First-principles data

compound  symmetry  method  result  expt.
rock-salt LiBr  Fm$\bar{3}$m  PBE+D3(BJ)  volume 19.8 Å³/atom  volume = 20.81 Å³/atom (diffraction)
BaHfAl4  F-43m  DFT-LDA  density of states within about 0.2 eV of the Fermi level 0.734 states/eV per atom  -